Simulation summary

In experiments on LiO (P63/mmc), the optical gap is 3.0 eV (powder, 295 K, UV/Vis diffuse reflectance). When Föppl-structure lithium peroxide is calculated with GW (G0W0@PBE), the theoretical band gap is 5.31 eV.